We ran DFT (PBEsol) on IrCd2 in Fm-3m (on the lattice of IrIn2) and found that its DOS near E_F (about ±0.2 eV) is 0.445 states/eV per atom and its average v_F is 5.846 10⁵ m/s.
We ran DFT (PBEsol) on Al1 Hf1 In2 in I-4m2 and found that its lowest zone-center optical phonon frequency (negative if imaginary) is 71.89 cm-1.
When Mg2 Si1 Te4 in I-42m is calculated with r2SCAN meta-GGA, the average electron effective mass is 0.65 mₑ.
When SnSiP2 in I-42d is calculated with DFT (PBEsol), the lowest zone-center optical phonon frequency (negative if imaginary) is 53.84 cm-1.
When carborundum (SiC) in C2/m (uniaxial strain ε = -2.4% along [100]) is calculated with PBE0, the calculated bandgap energy is 1.57 eV. Measurements on unstrained SiC (4H, P63mc) find a band gap of 3.2 eV (300 K).
We ran BLYP on Au1 Cu1 Pd1 Sn2 in P3m1 and found that its DOS near E_F (about ±0.2 eV) is 0.367 states/eV per atom.
When Al3 Ga4 N7 in R3m is calculated with r2SCAN meta-GGA (remark: without LO-TO splitting), the highest optical phonon frequency at Γ is 838 cm-1.
When Bi1 Pb2 Sr1 in P4/mmm (-1.6% (110) biaxial strain) is calculated with DFT (PBEsol) (remark: without LO-TO splitting), the highest optical phonon frequency at Γ is 135 cm-1.
When alpha-silver gallate in R-3m (uniaxial strain ε = -3% along [0001]) is calculated with r2SCAN meta-GGA, the average volume per atom is 11.9 Å3/atom. Measurements on unstrained AgGaO2 (Pna21) find a volume of 13.59 Å³/atom (293 K, diffraction).
When Au1 Mg3 Pt2 in P4/mmm is calculated with r2SCAN-L, the average volume per atom is 16.3 Å3/atom.
When WNi2 in Immm (+2% biaxial strain in the (001) plane) is calculated with r2SCAN+rVV10, the average volume per atom is 12.3 Å3/atom.
When Cd1 La1 Zn1 in P63/mmc is calculated with DFT (PBEsol), the transverse acoustic velocity v_T in polycrystalline form is 1.945 km/s and the θ_D^el is 225.5 K.